Computed values

Calculations on tetragonal GeO2 ((001) biaxial strain, ε = +1.5%) with PET-OMat-S+D3(BJ) (machine-learned potential) yield an average volume per atom of 10 A^3/atom. Experimentally, unstrained GeO2 (P42/mnm) has a volume of 9.23 Å³/atom (diffraction).